DFT results

Within HSE, TiVCN (space group R3m, rhombohedral) (under 5 GPa) is found to have a volume of 8.9 Å³/atom.
Within GGA-PBEsol, Fe3CoMn2 (space group P4/mmm) (remark: doubtful: the average over energy may be far from the value at the Fermi level itself, and can even change the other way) is found to have a density of states within about 0.2 eV of the Fermi level of 1.207 states/eV per atom.
Pd2Ni2GeSi (space group P4mm) was studied in GGA-PBEsol, where its volume equals 12.8 Å³/atom.
MnBaGe (space group P4/nmm, tetragonal) was studied in GGA-PBEsol, where its density of states within about 0.2 eV of the Fermi level equals 0.822 states/eV per atom, its spin polarisation near the Fermi level equals -40.84 % and its largest spin moment on one atom equals 2.355 μB. In experiments on MnBaGe (P4/nmm), the ordered moment is 3.7 μB (powder, for Mn, neutron diffraction).
Ga5InP6 (space group Pmm2, orthorhombic) was studied in PET-OMat-S (machine-learned potential), where its bulk modulus equals 72 GPa.
Within vdW-DF3-opt2, Pb2ClF5 (space group I4mm, tetragonal) (remark: doubtful: it includes the strain energy of another functional's geometry) is found to have an energy of mixing from PbF3 and PbCl3 in the Fm-3m structure of -6.443 meV/atom.
Within HSE06+D3(BJ), HfSeTe (space group P3m1, trigonal) (under 3 GPa) is found to have a density of states within about 0.2 eV of the Fermi level of 0.175 states/eV per atom.
Within GGA-PBEsol, MgZr6Sn (space group P-6m2) is found to have a bulk modulus of 99 GPa.
Within SCAN, VPd3 (space group Pm-3m) is found to have a density of states within about 0.4 eV of the Fermi level of 1.085 states/eV per atom, a spin polarisation near the Fermi level of 69.22 % and a largest spin moment on one atom of 1.675 μB.
Within sX-LDA, Zr3HfP2 (space group I4mm, tetragonal) is found to have a theoretical band gap of 0.00 eV.
ZrRu2Si (space group Fm-3m) (at 1.5 GPa) was studied in GGA-PBEsol, where its volume equals 14.4 Å³/atom.
Within LDA, Nb2Hf2CN3 (space group P4/mmm, tetragonal) (remark: doubtful: it includes the strain energy of another functional's geometry) is found to have a formation energy of -1.63 eV/atom.
Sn7C3 (space group Imm2, orthorhombic) was studied in PET-OMat-S (machine-learned potential) (remark: doubtful: the cell is unstable against strain in DFT), where its bulk modulus equals 50 GPa.
Cu2TlCsBr4 (space group I222, orthorhombic) was studied in r²SCAN, where its volume equals 34.9 Å³/atom.
Within CHGNet 0.3.0+D3(BJ) (machine-learned potential), zinc telluride (space group P63mc, hexagonal) (under 1 GPa) is found to have a volume of 27.8 Å³/atom. When ZnTe (F-43m) at ambient pressure is measured, the volume is 28.22 Å³/atom (diffraction).
CGe2Si7 (space group R3m) was studied in GGA-PBEsol, where its density of states within about 0.2 eV of the Fermi level equals 0.079 states/eV per atom, its shear modulus (Hill average) equals 56.88 GPa, its Young's modulus (Hill average) equals 142.3 GPa, its elastic constant C11 equals 162.7 GPa, its elastic constant C12 equals 60.03 GPa and its elastic constant C13 equals 48.60 GPa.
Within TM, In2Pd (space group Fm-3m, cubic) is found to have a density of states within about 0.2 eV of the Fermi level of 0.372 states/eV per atom and a mean Fermi velocity of 11.88 10⁵ m/s.
Within GGA-PBEsol, SiS2 (space group Pnnm) is found to have a lowest optical phonon at the zone centre (negative if imaginary) of -87.73 cm⁻¹.
Within GGA-PBEsol, Au2Nb5Ta3 (space group Amm2, orthorhombic) (under 4 GPa) is found to have a lowest optical phonon at the zone centre (negative if imaginary) of 38.73 cm⁻¹.
Within r²SCAN, AlInZr6 (space group Pm-3, cubic) is found to have a volume of 21.9 Å³/atom.
Within HSE, Cd3ZnTe4 (space group Amm2) is found to have a theoretical smallest direct gap of 1.548 eV.
KrH2 (space group P42/mnm, tetragonal) was studied in evGW0@r2SCAN, where its theoretical smallest direct gap equals 13.82 eV.
Cd2Sc2C (space group R-3m, rhombohedral) was studied in vdW-DF-cx (remark: doubtful: it includes the strain energy of another functional's geometry), where its formation energy equals -0.44 eV/atom.
Within GGA-PBEsol, YSi (space group Cmcm) (on the lattice of YGa) is found to have a mean distance to the nearest neighbour of 2.802 Å and a mean distance from the Si site to its 2 nearest neighbours of 2.593 Å.
Within r²SCAN, YPd (space group Cmcm) (-1.2% uniaxial strain along [010]) is found to have a density of states within about 0.2 eV of the Fermi level of 0.641 states/eV per atom, a mean Fermi velocity of 4.994 10⁵ m/s, an energy relative to the unstrained cell of 0.807 meV/atom and a uniaxial stress, positive in tension of -1.084 GPa.
silver(III) oxide (space group Fdd2, orthorhombic) (ε_biax = -1% in the (100) plane) was studied in optB88-vdW (remark: doubtful: it relaxed to a cell whose proportions differ from the given one's by over 8%), where its energy relative to the unstrained cell equals 1.242 meV/atom and its mean in-plane stress, positive in tension equals -1.571 GPa.
RhCuZr4 (space group P4/mmm, tetragonal) was studied in vdW-DF3-opt2, where its density of states within about 0.4 eV of the Fermi level equals 0.800 states/eV per atom.
PbNi3 (space group Pm-3m, cubic) (using the Pt3Pb cell parameters) was studied in HSE, where its lowest optical phonon at the zone centre (negative if imaginary) equals 27.14 cm⁻¹.
Within r2SCAN+SOC, Nb2Cr3Mo (space group R-3m) (+1% biaxial strain in the (0001) plane) is found to have a density of states within about 0.2 eV of the Fermi level of 1.096 states/eV per atom, an energy relative to the unstrained cell of 2.667 meV/atom and a mean in-plane stress, positive in tension of 2.748 GPa.
HfBi2SrO6 (space group R3, rhombohedral) was studied in SevenNet-l3i5 (machine-learned potential) (remark: without LO-TO splitting), where its highest zone-center phonon equals 595 cm-1.
Within GGA-PBEsol, Bi2Be2LiNa (space group P-3m1, trigonal) is found to have a volume of 20.8 Å³/atom.
Within HSE, HgK2SiS3Se (space group Cm, monoclinic) is found to have a theoretical band gap of 2.00 eV.